Calculations on Mg3Pb5Se2Te6 (space group Cm, no. 8) with PBE0 yield a computed direct gap Eg,dir of 1.575 eV.
Calculations on ordered W0.5Mo0.5SeTe (space group P-6m2, no. 187) ((0001) in-plane biaxial strain of -0.75%) with HSE06 yield a computed direct gap Eg,dir of 0.992 eV.
With LDA, we obtain for WMo3Se8 (space group Pmm2) a computed direct gap Eg,dir of 1.060 eV.
With HSEsol, we obtain for In3AlGa2P3As3 (space group P31m, no. 157) a computed direct gap Eg,dir of 0.602 eV.
With HSE06, we obtain for RbAgO (space group P4/nmm, no. 129) (keeping the RbKO lattice) a computed direct gap Eg,dir of 1.879 eV.
With PW91, we obtain for a two-dimensional crystal of Cu2WS2Se2 (biaxially strained in plane by +1.6%) a computed direct gap Eg,dir of 1.785 eV.
With PBE, we obtain for β-Sn3N4 (space group P63/m, no. 176) (uniaxial strain ∥ [0001]: -3%) (remark: doubtful: the gap is so narrow that the bands may be crossed or inverted) a computed direct gap Eg,dir of 0.065 eV. As measured, unstrained Sn3N4 (Fd-3m) has a band gap of 1.6 eV (powder, soft X-ray absorption and emission spectroscopy).
With PBEsol, we obtain for ordered Ge0.5Si0.5O2 (space group Cmmm, no. 65) (ε_biax = +3% in the (001) plane, all other strains zero) a computed direct gap Eg,dir of 2.426 eV.
With LDA, we obtain for ordered W0.5Mo0.5Te2 (space group P-3m1, no. 164) (uniaxial strain ∥ [0001]: +1%) a computed direct gap Eg,dir of 0.913 eV.
Calculations on CdInGaS4 (space group P222, no. 16) (keeping the CdInGaSe4 lattice) with r2SCAN+rVV10 yield a computed direct gap Eg,dir of 1.507 eV. As measured, unstrained CdInGaS4 (phase not stated) has a smallest direct gap of 2.85 eV (single crystal, 77 K, optical absorption edge).
Calculations on BaTeF6 (space group Fdd2, no. 43) (uniaxial strain ∥ [010]: +1%) with GLLB-SC yield a computed direct gap Eg,dir of 8.289 eV.
Calculations on ScIn4AlN6 (space group Cm) with PBEsol yield a computed direct gap Eg,dir of 0.771 eV.